Simulation summary

As measured, AlN (P63mc) has a volume of 10.43 Å³/atom (diffraction). Within r2SCAN+rVV10, wurtzite AlN (space group P63mc) is found to have a mean atomic volume of 10.4 Å3/atom.
CsRbCd2F6 (space group Fm-3m) (+1% uniaxial strain along [111]) was studied in PW91, where its E(ε) − E(0) equals 0.255 meV per atom and its uniaxial stress σ (positive in tension) equals 0.425 GPa.
Within r2SCAN meta-GGA, WMoRu$_5$Ir (space group Amm2, #38) (+3.6% [100]/[001] shear strain) is found to have a density of electronic states g(E) within roughly 0.2 eV on either side of the Fermi level of 0.811 states/eV per atom, an E(ε) − E(0) of 10.80 meV per atom and a shear stress σ$_s$ of 6.706 GPa.
When ZrSe2 (C6 (CdI2 type), P-3m1) is measured, the optical gap is 1.2 eV (298 K). Within HSE06@PBE, ZrSe$_2$ (zirconium(IV) selenide) (space group P4$_2$/nmc, #137) is found to have a calculated E$_g$ of 1.16 eV.
Cd$_3$Be$_3$S$_5$Se (space group Cm, #8) was studied in DFT (PBEsol), where its hole eff. mass (directional harmonic avg.) equals 0.514 m₀.
TaReS2Se2 (space group P3m1) was studied in SevenNet-l3i5 (machine-learned potential) (remark: doubtful: it includes the strain energy of another functional's geometry), where its heat of formation equals -0.55 eV per atom.
Within SevenNet-l3i5 (machine-learned potential), ordered Mg$_{0.2}$Zn$_{0.8}$O (space group Cm, #8) (+1% biaxial strain parallel to (100)) is found to have an E(ε) − E(0) of 1.386 meV per atom and an average in-plane stress (tensile positive) of 1.799 GPa.
Within rVV10, ScGe$_2$SbTe$_5$ (space group P3m1, #156) is found to have a heat of formation of -0.40 eV per atom.
Within vdW-DF-C09, CuO (copper monoxide) (space group P4/nmm, #129) (remark: doubtful: it relaxed to a cell whose proportions differ from the given one's by over 8%) is found to have a density of electronic states g(E) within roughly 0.4 eV on either side of the Fermi level of 0.521 states/eV per atom.
Within DFT (PBEsol), ordered K$_{0.5}$Rb$_{0.5}$YCdAs$_2$ (space group Cm, #8) (-1.5% biaxial strain parallel to (001)) is found to have a longest Rb–X distance (X = first-shell neighbor) of 4.250 Å and a lattice strain perpendicular to the (001) planes of 1.152 %.
Within RPBE, HTaO3 (space group R-3) is found to have a calculated minimum direct band gap of 3.072 eV.
Within RPBE, CaHfCd$_6$ (space group P4/mmm, #123) is found to have a density of electronic states g(E) within roughly 0.2 eV on either side of the Fermi level of 0.574 states/eV per atom.
ordered W$_{0.5}$Mo$_{0.5}$N (space group P6$_3$/mmc, #194) was studied in rev-vdW-DF2, where its density of electronic states g(E) within roughly 0.4 eV on either side of the Fermi level equals 0.373 states/eV per atom and its total energy with respect to the P3m1 configuration with 12% unlike-atom pairs equals -40.57 meV per atom.
Within revPBE, Pd4GeSi3 (space group Pm) is found to have a density of electronic states g(E) within roughly 0.2 eV on either side of the Fermi level of 0.280 states/eV per atom.
Measurements on unstrained SiO2 (P3121) find a volume of 12.58 Å³/atom (diffraction). alpha-quartz SiO2 (space group P3221) (-2% biaxial strain in the (0001) plane) was studied in RPBE, where its mean atomic volume equals 13.5 Å3/atom.
As measured, Ge (Fd-3m) has a highest zone-centre phonon of 300 cm⁻¹ (at room temperature, by Raman spectroscopy, on intrinsic Ge). Within DFT (PBEsol), 4H-germanium (-1.5% biaxial strain parallel to (10$\bar{1}$0)) (remark: doubtful: the k-mesh, or the interpolation on it, may be too coarse; without LO-TO splitting) is found to have a maximum zone-center phonon frequency (no LO-TO splitting) of 292 1/cm.
InF3 (space group P-3m1) (at 12 GPa) was studied in DFT (PBEsol), where its lowest optical phonon frequency at Γ (imaginary shown as negative) equals 151.4 1/cm.
NbWO$_4$ (space group Cmmm, #65) (biaxially strained by +1.6% in the (001) plane, cell otherwise fixed) was studied in DFT (PBE), where its nearest-neighbor distance averaged over all atoms equals 2.037 Å, its min. W–1NN distance equals 2.000 Å and its longest W–X distance (X = first-shell neighbor) equals 2.069 Å.
L10 NiCu (space group P4/mmm, #123) (-0.5% [110] uniaxial strain) was studied in DFT (PBEsol), where its mean Fermi velocity ⟨v$_F$⟩ equals 2.847 10⁵ m/s, its E(ε) − E(0) equals 0.065 meV per atom and its uniaxial stress σ (positive in tension) equals -0.501 GPa.
Within DFT (PBE), Ba2AsTaS6 (space group R-3) is found to have a density of 4.954 g cm⁻³, a nearest-neighbor distance averaged over all atoms of 2.603 Å, a lattice constant a of 7.085 Å, a lattice parameter c of 16.72 Å and a mean distance between the arsenic site and the 6 closest atoms of 2.560 Å.
In$_2$AlSb$_3$ (space group P3m1, #156) was studied in PET-OMAD-S+D3(BJ) (machine-learned potential), where its Hill shear modulus equals 22.28 GPa, its isotropic Young's modulus in the Voigt–Reuss–Hill (VRH) scheme equals 57.85 GPa, its C11 equals 82.25 GPa, its C12 equals 32.78 GPa, its C13 equals 27.78 GPa and its C33 equals 88.39 GPa.
InGa$_2$BP$_4$ (space group P3m1, #156) was studied in DFT (PBE), where its mean atomic volume equals 19.8 Å3/atom.
Within r2SCAN meta-GGA, a sheet of V2SSe3 (remark: doubtful) is found to have an electron effective mass of 0.64 m₀.
Hf$_2$S (dihafnium sulfide) (space group P6$_3$/mmc, #194) was studied in DFT-LDA, where its density of electronic states g(E) within roughly 0.2 eV on either side of the Fermi level equals 0.390 states/eV per atom.
Zr$_3$NbN$_4$ (space group Cmmm, #65) (+3.38% [001]/[010] shear strain) was studied in r2SCAN meta-GGA, where its density of electronic states g(E) within roughly 0.2 eV on either side of the Fermi level equals 0.367 states/eV per atom.
Within DFT (PBEsol), ordered ZrSi$_{0.5}$Ge$_{1.5}$N$_4$ (space group Cm, #8) is found to have a density of 5.816 g cm⁻³, a nearest-neighbor distance averaged over all atoms of 1.934 Å, a lattice constant a of 10.30 Å, a b lattice parameter of 5.969 Å, a lattice parameter c of 6.066 Å and a β angle of the conventional unit cell of 124.2 degrees.
Within DFT (PBEsol), a free-standing 2D crystal of TiSnSe$_2$Te$_2$ (lattice fixed to that of HfSnSe$_2$Te$_2$) (remark: doubtful) is found to have a vacuum work function of 5.16 eV.
WGe2 (space group I4/mmm) was studied in DFT (PBE), where its density of electronic states g(E) within roughly 0.2 eV on either side of the Fermi level equals 0.278 states/eV per atom and its mean Fermi velocity ⟨v$_F$⟩ equals 4.625 10⁵ m/s.
Within DFT (PBEsol), MnFeNi$_2$ (space group I$\bar{4}$m2, #119) is found to have a mean atomic volume of 11.2 Å3/atom.
Within MACE-MPA-0 (machine-learned potential), Ta$_3$Al$_3$C$_5$ (space group P6$_3$/mmc, #194) (under 10 GPa pressure) is found to have a mean atomic volume of 10.8 Å3/atom.
ordered SrHf$_{0.5}$Zr$_{0.5}$O$_3$ (space group I4/m, #87) (+1.6% biaxial strain parallel to (001)) was studied in DFT (PBEsol) (remark: doubtful), where its hole eff. mass (directional harmonic avg.) equals 2.086 m₀.
Fe$_2$CoCu (space group Cmcm, #63) was studied in DFT (PBEsol), where its density equals 8.803 g cm⁻³ and its nearest-neighbor distance averaged over all atoms equals 2.447 Å.